First-principles data

| compound | space group | expt. | method | mean atomic volume [Å^3/atom] |
|---|---|---|---|---|
| tetragonal SnAl7Sr2 | P-4m2, tetragonal | - | DFT-r2SCAN | 23 |
| monoclinic GeSbSe2I | C2/m, monoclinic | - | r²SCAN+rVV10 | 28 |
| CoPaON | P4/mmm | - | DFT-r2SCAN | 13 |
| trigonal IrBa2Si | P-3m1, trigonal | - | DFT-r2SCAN | 31 |
| orthorhombic CoTmGe | Pnma, orthorhombic | - | DFT-r2SCAN | 17 |
| orthorhombic Au14PdSb | Amm2, orthorhombic | - | DFT-r2SCAN | 18 |
| tetragonal Au4TiY | P4/mmm, tetragonal | - | DFT-r2SCAN | 19 |
| orthorhombic Ga4Zn9Ti11 | Cmmm, orthorhombic | - | DFT-r2SCAN | 15 |
| trigonal Co3Hf2Sc | P-3m1, trigonal | - | DFT-r2SCAN | 16 |
| tetragonal Al2Cu2Sr | P4/nmm, tetragonal | - | DFT-r2SCAN | 19 |
| monoclinic Mn5S8 | C2/m, monoclinic | - | DFT-r2SCAN | 18 |
| Pd4Ag3Ga | I4/mmm | - | DFT-r2SCAN | 16 |
| CaPdTe | P-6m2 | - | DFT-r2SCAN | 25 |
| monoclinic TiInCu3Se4 | P2_1/m, monoclinic | - | DFT-r2SCAN | 23 |
| Cs2LiErBr6 | R-3m | - | r²SCAN+rVV10 | 33 |
| V-phase Ni4Ti4Si7 | - | - | DFT-r2SCAN | 13 |
| monoclinic CrZn2Tl2Se4 | C2/m, monoclinic | - | r²SCAN+rVV10 | 24 |
| orthorhombic TiSc3 | Pmm2, orthorhombic | - | DFT-r2SCAN | 23 |
| trigonal Au2CaBaAs2 | P-3m1, trigonal | - | DFT-r2SCAN | 25 |
| monoclinic C13H16O3 | P2_1, monoclinic | - | r²SCAN+rVV10 | 8 |
| WNi4Cu | C2/m | - | DFT-r2SCAN | 11 |
| monoclinic Ag2K2F5 | C2/m, monoclinic | - | DFT-r2SCAN | 18 |
| Ti3Pd5 | P4/mmm | - | DFT-r2SCAN | 15 |
| monoclinic Bi2Y4TeSe | P2/m, monoclinic | - | r²SCAN+rVV10 | 29 |
| monoclinic InPS4 | C2/m, monoclinic | InPS4 (I-4): volume 23.87 Å³/atom (diffraction) | r²SCAN+rVV10 | 23 |
| CaAg4Al8 | I4/mmm | - | DFT-r2SCAN | 18 |
| orthorhombic Li9Ge4 | Cmcm, orthorhombic | volume 16.61 Å³/atom (diffraction) | DFT-r2SCAN | 15 |
| tetragonal IrYSi3 | I4mm, tetragonal | - | DFT-r2SCAN | 17 |
| cubic NaSrCmWO6 | F-43m, cubic | - | DFT-r2SCAN | 13 |
| monoclinic La6P2Te3S | C2/m, monoclinic | - | r²SCAN+rVV10 | 30 |
| huntite-type GdGa3B4O12 | - | - | DFT-r2SCAN | 10 |
| monoclinic Ce5LaN6 | C2/m, monoclinic | - | DFT-r2SCAN | 17 |